crystal  space group  system  observed  theory  remark  result
HoBi2O4I  P4/mmm, no. 123  -  -  PBE  -  mass density 8.52 g/cm^3; decomposition energy (negative if stable) -39 meV atom⁻¹
dicesium telluride (Cs2Te)  Pnma, no. 62  no spin  Cs2Te (Pnma): density 4.3 g/cm³ (pycnometric)  r2SCAN  -  mass density 4.09 g/cm^3; cohesive energy E_c 2.45 eV per atom
ReCl5  I4/m  -  ReCl5 (P21/c): formation enthalpy -373 kJ/mol (298 K)  r2SCAN+rVV10  -  E_f -0.74 eV per atom
Ti6NiTe  Pm-3, no. 200  -  -  PBE  -  mass density 6.00 g/cm^3; decomposition energy (negative if stable) 48 meV atom⁻¹; cohesive energy E_c 5.12 eV per atom; density of states at the Fermi level 0.75 per eV per atom
BeBO3  P2/c  -  -  PBE  -  net magnetization 0.20 μB/atom
SbSiTe3  R-3, no. 148  -  -  r2SCAN+rVV10  -  mass density 5.46 g/cm^3; decomposition energy (negative if stable) -37 meV atom⁻¹; cohesive energy E_c 3.16 eV per atom
Ti2Cu2Sn  P4/mbm, no. 127  -  -  r2SCAN  the magnetic order is undecided  largest atom-resolved magnetic moment 0.22 μ_B; J_s 0.00 T; abs(P(E_F)) 0.0 %; energy advantage of parallel spin alignment over the best alternative arrangement -1 meV per magnetic atom
WNi2Ir  Pmn21  -  -  r2SCAN  -  E_f -0.21 eV per atom
Zr6CuBi2  P-62m  -  -  r2SCAN  -  cell volume per atom 22.4 Å³/atom
Ca5SiSb2  R-3m  -  -  r2SCAN  -  cell volume per atom 32.8 Å³/atom
CdAl2SeS3  R-3m, no. 166  -  -  PBE  -  E_f -0.91 eV per atom
K4Pt3O8  R-3m, no. 166  -  -  r2SCAN  -  first-step weight loss due to O2 release 2.9 %
RbAg3Se2  C2/m  -  -  r2SCAN+rVV10  -  E_f -0.51 eV per atom
GdOI  Pmmn, no. 59  -  -  PBE  -  calculated direct band gap 1.72 eV
Be4Ti4N7  P-3m1, no. 164  -  -  r2SCAN  -  mass density 4.27 g/cm^3; cohesive energy E_c 5.99 eV per atom; density of states at the Fermi level 0.239 per eV per atom
Y2MgSi2  P4/mbm, no. 127  -  -  r2SCAN  -  net magnetization 0.00 μB/atom
ThOsSi3  I4mm, no. 107  -  -  r2SCAN  -  cell volume per atom 17.9 Å³/atom
BaCS3  Pnma, no. 62  -  -  HSE06  -  calculated direct band gap 1.97 eV
palladium(III) chloride (PdCl3)  C2/c, no. 15  gap: HSE06, wavelength: 589, thickness: 500  -  an independent-particle absorption spectrum (r2SCAN+rVV10, shifted to HSE06's gap)  -  calculated offset of the absorption edge above E_g 0.19 eV; birefringence (λ = 589 nm) 1.297
tantalum(IV) telluride (TaTe2)  R3m, no. 160  -  -  rev-vdW-DF2  -  E_f -0.31 eV per atom
Li3TlO3  P21/c, no. 14  -  -  HSEsol  -  calculated band gap 2.27 eV
Ti2CBi2  P63/mmc, no. 194  -  -  r2SCAN  -  cell volume per atom 20.9 Å³/atom
cobaltous fluoride (CoF2)  Fm-3m, no. 225  -  CoF2 (P42/mnm): ordered moment 2.57 μB (for Co, at a low temperature)  r2SCAN+U  -  largest atom-resolved magnetic moment 2.71 μ_B; J_s 0.00 T; energy advantage of parallel spin alignment over the best alternative arrangement -10 meV per magnetic atom
Ca2MnFeO5  Ima2, no. 46  -  -  r2SCAN+U  -  mass density 4.07 g/cm^3
Rb2TlAuS2  Cc, no. 9  -  -  r2SCAN+rVV10  -  cell volume per atom 32.7 Å³/atom
β-copper(II) diphosphate  -  -  -  vdW-DF3-opt2  -  largest atom-resolved magnetic moment 0.59 μ_B; J_s 0.00 T; energy advantage of parallel spin alignment over the best alternative arrangement -43 meV per magnetic atom
Tl2PtS2  Pbam  -  -  r2SCANh  -  cell volume per atom 24.3 Å³/atom
barium metaborate (BaB2O4)  P212121, no. 19  -  BaB2O4 (R3c): optical gap 6.43 eV  DD-r2SCANH with spin-orbit coupling  -  calculated band gap 8.88 eV
potassium hexafluoroiodate(V) (KIF6)  F-43m, no. 216  -  -  PBE0  -  E_f -1.84 eV per atom
Nb2B3Br15  P3, no. 143  -  -  HSE06  -  calculated direct band gap 1.68 eV
KNbV2O8  C2/m, no. 12  -  -  r2SCAN+rVV10  -  bulk elastic modulus 33 GPa
manganic fluoride (MnF3)  P6/m, no. 175  -  MnF3 (triclinic, distorted rhombohedral, P-1): density 3.66 g/cm³ (powder, X-ray diffraction)  r2SCAN+U  -  mass density 2.97 g/cm^3; decomposition energy (negative if stable) 17 meV atom⁻¹